Simulation summary

Q: What does DFT-PBEsol give for BaBiPO$_{6}$ [P312]?
A: The bulk modulus is 100 GPa.

Task: estimate the DFT-PBEsol result for K$_{2}$AgAuSe$_{2}$ [C2/m].
Answer: formation energy -0.65 eV/atom

Task: estimate the optB88-vdW result for C$_{4}$H$_{10}$Se [P2$_{1}$] (at 3 GPa).
Answer: hole mass (harmonic mean over directions) 4.053 m_e

Q: What does DFT-r2SCAN give for K$_{2}$Li$_{2}$HfS$_{4}$ [C2/m] (+1.12% shear strain between [010] and [001])?
A: The energy relative to the unstrained cell is 0.134 meV/atom and the shear stress is 0.179 GPa.

Q: What does rev-vdW-DF2 give for ZrS3 [Cmcm] (at 4.5 GPa)?
A: The mean electron effective mass is 0.41 m_e.

Q: What does DFT-r2SCAN give for Ag$_{2}$Se$_{3}$ [Immm]?
A: The volume is 22.7 Å³/atom.

Task: estimate the DFT-PBEsol result for Cd3BeSSe3 [P3m1].
Answer: density 5.198 g/cm³, mean distance to the nearest neighbour 2.459 Å, lattice constant a 4.067 Å, lattice constant c 13.72 Å and mean distance from the Be site to its 4 nearest neighbours 2.354 Å

Q: What does DFT-r2SCAN give for ordered In$_{0.8}$Ga$_{0.2}$As$_{0.2}$Sb$_{0.8}$ [Imm2] (+1.6% biaxial strain in the (001) plane, other dimensions held) (remark: doubtful)?
A: The energy relative to the unstrained cell is 5.162 meV/atom.

Q: What does DFT-PBEsol give for CuGaSnSe$_{4}$ [I$\bar{4}$] (+1% biaxial strain in the (001) plane)?
A: The energy relative to the unstrained cell is 0.723 meV/atom and the mean in-plane stress, positive in tension is 0.526 GPa.

Q: What does DFT-PBEsol give for Lu$_{3}$O$_{8}$ [P$\bar{6}$2m]?
A: The volume is 13.9 Å³/atom.

Task: estimate the r2SCAN+D3(BJ) result for TaW2S6 [Cm] (+1.6% uniaxial strain along [010], other dimensions held).
Answer: density of states within about 0.2 eV of the Fermi level 0.274 states/eV per atom, energy relative to the unstrained cell 3.234 meV/atom and uniaxial stress, positive in tension 3.680 GPa

Q: What does DFT-HSE06 give for NiInSn [F$\bar{4}$3m]?
A: The volume is 19.4 Å³/atom.

Measurements on C2H3N (P21/c) find a = 4.102, b = 8.244, c = 7.97 Å (single crystal, 201 K, single-crystal X-ray diffraction, on the paper's own axes).
Task: estimate the r2SCAN+D3(BJ) result for ethanenitrile (C$_{2}$H$_{3}$N) [P2$_{1}$/c] (at 1.5 GPa).
Answer: lattice constant a 3.715 Å, lattice constant b 7.735 Å, lattice constant c 7.412 Å, density 1.291 g/cm³, mean distance to the nearest neighbour 1.111 Å and shortest distance from C to its first shell of neighbours 1.089 Å

Q: What does PET-OMat-S (machine-learned potential) give for Ba$_{3}$Cd$_{2}$P$_{4}$ [C2/m]?
A: The lowest optical phonon at the zone centre (negative if imaginary) is 31.07 cm⁻¹.

Q: What does DFT-PBEsol give for ordered Hg$_{0.25}$Zn$_{0.75}$S$_{0.875}$Se$_{0.125}$ [P3m1]?
A: The hole mass (harmonic mean over directions) is 0.433 m_e.

Q: What does MACE-MPA-0 (machine-learned potential) give for NbCo$_{3}$Ge$_{2}$ [P6$_{3}$/mmc]?
A: The volume is 12.8 Å³/atom.